First-principles data

GGA-PBE predicts that arsenic incorporated on the tin sublattice (site 1 of 2) in BiSn2Cu3 in P-3m1 (dopant: As, 8.33%) has a lattice constant a of 4.260 Å, a lattice constant c of 15.38 Å, a mean distance from the doped site to its 6 nearest neighbours of 2.642 Å and a change in volume per atom of -0.776 %.
GGA-PBEsol predicts that B3BiAsSb in P3m1 has a lattice constant a of 3.654 Å and a lattice constant c of 8.941 Å.
LDA predicts that platinum incorporated on the nickel sublattice in L10 CuNi (dopant: Pt, 12.5%) has a lattice constant a of 2.464 Å, a lattice constant c of 3.541 Å, a mean distance from the doped site to its 12 nearest neighbours of 2.518 Å and a change in volume per atom of 3.441 %.
GGA-PBEsol predicts that selenium incorporated on the tellurium sublattice (5-fold site) in LaOBiTe2 in Cmme (substituted fraction x = 1/12) has a lattice constant a of 5.983 Å, a lattice constant b of 5.997 Å, a lattice constant c of 15.68 Å, a mean distance from the doped site to its nearest neighbour of 2.658 Å and a change in volume per atom of -1.161 %.
GGA-PBEsol gives ordered Ga0.75Al0.25As in Pmm2 a lattice constant a of 4.025 Å, a lattice constant b of 8.055 Å and a lattice constant c of 5.678 Å.
GGA-PBE predicts that SnPbSTe in R3m has a lattice constant a of 4.386 Å and a lattice constant c of 21.60 Å.
GGA-PBE predicts that PtSeTe in P3m1 has a lattice constant a of 3.949 Å, a lattice constant c of 5.183 Å, a density of 9.529 g/cm³, a mean distance to the nearest neighbour of 2.627 Å and a shortest distance between two atoms of 2.606 Å.
GGA-PBEsol gives nitrogen incorporated on the oxygen sublattice in HfLi8O6 in R-3 (dopant: N, 8.33%) a lattice constant a of 5.466 Å, a lattice constant c of 15.42 Å, a mean distance from the doped site to its 7 nearest neighbours of 2.105 Å and a change in volume per atom of 1.436 %.
GGA-PBEsol predicts that NiFeB in Ima2 has a lattice constant a of 4.186 Å, a lattice constant b of 4.987 Å, a lattice constant c of 4.958 Å, a density of 8.043 g/cm³, a mean distance to the nearest neighbour of 2.112 Å and a shortest distance between two atoms of 2.093 Å.
GGA-PBEsol gives antimony incorporated on the niobium sublattice in NbTaN in P3m1 (substituted fraction x = 1/9) a lattice constant a of 3.068 Å, a lattice constant c of 4.958 Å, a mean distance from the doped site to its 3 nearest neighbours of 2.555 Å and a change in volume per atom of 1.168 %.
GGA-PBE gives Ti2NbTa3C6 in Pm a lattice constant a of 5.429 Å, a lattice constant b of 3.141 Å and a lattice constant c of 7.681 Å.
GGA-PBEsol predicts that NaCl-type InTe has a lattice constant a of 6.139 Å, a density of 6.959 g/cm³, a mean distance to the nearest neighbour of 3.070 Å and a shortest distance between two atoms of 3.070 Å. In the lab, it shows a = 6.154 Å. In the lab, InTe (tetragonal, I4/mcm) shows a density of 6.29 g/cm³.
GGA-PBEsol gives tin incorporated on the aluminum sublattice (4-fold site) in a sheet of Al2CuS4 (substituted fraction x = 1/8) a lattice constant a of 3.557 Å, a height between the outermost atoms of 9.519 Å, a mean distance from the doped site to its 4 nearest neighbours of 2.591 Å and a change in area per atom of 0.281 %.
GGA-PBE gives a two-dimensional crystal of PbZnO2 a lattice constant a of 3.983 Å, a mean distance to the nearest neighbour of 2.109 Å, a height between the outermost atoms of 1.629 Å and a mean distance from Pb to its 4 nearest neighbours of 2.330 Å.
GGA-PBE predicts that Al2Ga3P4As in Imm2 has a lattice constant a of 3.929 Å, a lattice constant b of 19.62 Å, a lattice constant c of 5.549 Å, a density of 3.587 g/cm³, a mean distance to the nearest neighbour of 2.393 Å and a shortest distance between two atoms of 2.385 Å.
GGA-PBE gives In2MgS4 in Fd-3m a lattice constant a of 10.89 Å, a density of 3.930 g/cm³, a mean distance to the nearest neighbour of 2.537 Å and a mean distance from In to its 6 nearest neighbours of 2.648 Å. Experimentally, it has a = 10.687 Å (spinel) and a density of 4.132 g/cm³ (spinel, X-ray density).
r²SCAN predicts that tin incorporated on the gallium sublattice (site 2 of 3) in Ga3In2PAs4 in Cm (substituted fraction x = 1/9) has a lattice constant a of 7.203 Å, a lattice constant b of 4.154 Å, a lattice constant c of 16.95 Å, a mean distance from the doped site to its 4 nearest neighbours of 2.663 Å and a change in volume per atom of 2.590 %.
GGA-PBE predicts that FeTlCs2F6 in Fm-3m has a lattice constant a of 9.383 Å, a density of 5.146 g/cm³, a mean distance to the nearest neighbour of 2.321 Å and a shortest distance between two atoms of 1.974 Å. Experiment gives it a = 9.222 Å (cubic elpasolite).
r2SCAN+D3(BJ) gives SnHfSe4 in P-3m1 a lattice constant a of 3.785 Å and a lattice constant c of 24.89 Å.
GGA-PBEsol gives a two-dimensional crystal of HfSeTe a lattice constant a of 3.794 Å and a height between the outermost atoms of 3.345 Å.
GGA-PBEsol gives ZrHf2CN2 in I4/mmm a lattice constant a of 3.218 Å and a lattice constant c of 13.73 Å.
GGA-PBEsol predicts that CrAgS2 in R3m (with -2% equibiaxial strain applied parallel to (0001)) has a lattice constant a of 3.406 Å and a lattice constant c of 20.32 Å. Experiment gives unstrained CrAgS2 (R3m) a = 3.488, c = 20.414 Å (4 K, diffraction).
GGA-PBEsol gives cadmium incorporated on the indium sublattice (next to 1 As and 3 Sb) in In3PAsSb in P3m1 (substituted fraction x = 1/12) a lattice constant a of 4.316 Å, a lattice constant c of 10.82 Å, a mean distance from the doped site to its 4 nearest neighbours of 2.704 Å and a change in volume per atom of -0.747 %.
GGA-PBE predicts that marcasite FeS2 in Pnnm has a lattice constant a of 4.440 Å, a lattice constant b of 5.410 Å and a lattice constant c of 3.390 Å. Experimentally, it has a = 4.447, b = 5.429, c = 3.385 Å (marcasite, single crystal, 160 K, Pnnm setting, single-crystal X-ray diffraction, on the paper's own axes).